Simulation summary

We ran DFT (PBEsol) on monoclinic zinc germanium nitride (ZnGeN₂) [P2₁/c, No. 14] (-1.5% biaxial strain in the (001) plane) and found that its calculated electronic band gap is 1.6 eV. As measured, unstrained ZnGeN2 (Pna21) has a band gap of 3.2 eV.

When orthorhombic TiHfPb₂O₆ [Pmm2, No. 25] is calculated with GLLB-SC, the calculated electronic band gap is 4.0 eV.

When Heusler Ga₂RhLi is calculated with DFT (r2SCAN), the calculated electronic band gap is 0.0 eV. Experimentally, Ga2RhLi (Fm-3m) has a band gap of 0 eV (a metal, no gap).

When a 2D sheet of SnMg₂Br₆ is calculated with hybrid DFT (HSE06), the calculated electronic band gap is 3.8 eV.

When rhombohedral ordered Ga₀.₅Al₁.₅O₃ [R-3, No. 148] is calculated with DFT (PBEsol), the calculated electronic band gap is 4.8 eV. When Ga0.5Al1.5O3 (alloy, R-3c) is measured, the band gap is 7.88 eV (film, XPS energy-loss onset).

When orthorhombic GaSc₂N₃ [Immm, No. 71] (+3.6% uniaxial strain along [100]) is calculated with GW (G0W0@PBE), the calculated electronic band gap is 1.8 eV.

When GaAl2N3 [P3m1] (+3% uniaxial strain along [0001], other dimensions held) is calculated with HSE06@PBE, the calculated electronic band gap is 4.0 eV. In experiments on GaAl2N3 (alloy, P63mc), the band gap is 4.87 eV (film, optical transmittance and reflectance).

We ran DFT-LDA on rhombohedral ordered Cd₀.₅Zn₀.₅Te [R3m, No. 160] (+1% biaxial strain in the (0001) plane) and found that its calculated electronic band gap is 0.8 eV.

We ran r2SCAN+D3(BJ) on trigonal LiSAF (LiSrAlF₆) [P312, No. 149] (on the lattice of LiCaAlF6) and found that its calculated electronic band gap is 8.8 eV. When unstrained LiSrAlF6 (P-31c) is measured, the optical gap is 10.4 eV (optical absorption edge).

We ran DFT (PBE) on a sheet of MgHgCl4 and found that its calculated electronic band gap is 3.0 eV.

When hexagonal lithium disulfide (LiS) [P-62m, No. 189] is calculated with DFT (PBE), the calculated electronic band gap is 0.2 eV.

We ran DFT-LDA on tetragonal TaBa₂ScO₆ [P4/mmm, No. 123] (P4/mmm order with 67% unlike pairs) and found that its calculated electronic band gap is 2.8 eV. Experiment gives TaBa2ScO6 (Fm-3m) a band gap of 4.66 eV (powder, diffuse reflectance).